{"formula": "Ag2BeGeS4", "sg": "I-42m, no. 121", "xc": "r2SCAN+rVV10", "volume per atom [Å³ per atom]": 19.5}
{"formula": "Li3RhH4", "sg": "Cmcm", "xc": "r2SCAN", "volume per atom [Å³ per atom]": 9.2}
{"formula": "K2SnSe3 (potassium tin selenide)", "sg": "P-1, no. 2", "xc": "r2SCAN+rVV10", "volume per atom [Å³ per atom]": 32.6}
{"formula": "Hf2AlN MAX phase", "sg": "P6_3/mmc, no. 194", "xc": "r2SCAN", "volume per atom [Å³ per atom]": 15.6}
{"formula": "SrTeO4", "sg": "Pbcn, no. 60", "xc": "HSE06", "volume per atom [Å³ per atom]": 15.4, "measured": "volume = 15.40 Å³/atom (295 K, diffraction)"}
{"formula": "Sc6SeS3", "sg": "P2_1/m, no. 11", "xc": "r2SCAN", "volume per atom [Å³ per atom]": 19.6}
{"formula": "Y6WO12", "sg": "R-3", "xc": "r2SCAN+rVV10", "volume per atom [Å³ per atom]": 13.4, "measured": "volume = 13.45 Å³/atom (diffraction)"}
{"formula": "Bi6O8S", "sg": "R-3, no. 148", "xc": "r2SCANh", "volume per atom [Å³ per atom]": 18.8}
{"formula": "DyNiIn intermetallic", "sg": "P-62m, no. 189", "xc": "r2SCAN", "volume per atom [Å³ per atom]": 19.8}
{"formula": "Bi5Nb3O15 (bismuth niobium oxide)", "sg": "Pnc2, no. 30", "xc": "r2SCAN+rVV10", "volume per atom [Å³ per atom]": 14.1}
{"formula": "SrGa2O4 (strontium gallium oxide)", "sg": "P2_1/m, no. 11", "xc": "r2SCAN", "volume per atom [Å³ per atom]": 12.2, "measured": "SrGa2O4 (P21/c): volume = 14.42 Å³/atom (diffraction)"}
{"formula": "CdBe3Se4", "sg": "R3m", "xc": "r2SCAN", "volume per atom [Å³ per atom]": 19.8}